PBE+D3(BJ) run on zinc-blende indium phosphide finished: V/N = 26 Å³/atom; vs measured: volume = 25.03 Å³/atom (diffraction)
PET-OMat-S+D3(BJ) (machine-learned potential) run on Bi2Sb2S3Te3 [Cm] finished: V/N = 29 Å³/atom
LDA run on cubic NaKSe [#216] finished: V/N = 30 Å³/atom; vs measured: NaKSe (Pnma): volume = 28.00 Å³/atom (diffraction)
PET-OMAD-S (machine-learned potential) run on orthorhombic PdPtSi2 [#26] finished: V/N = 15 Å³/atom
SevenNet-0 (machine-learned potential) run on Ba3SrMg2P3Cl3 [Cm] finished: V/N = 32 Å³/atom
PBEsol run on monoclinic ordered Mg0.25Zn0.75O [#8] finished: V/N = 12 Å³/atom
PBEsol run on Pd2SiGe [Pmc21] finished: V/N = 15 Å³/atom
r²SCAN run on cubic BaTiO3 [Pm-3m] finished: V/N = 13 Å³/atom; vs measured: volume = 13.14 Å³/atom (298 K, diffraction)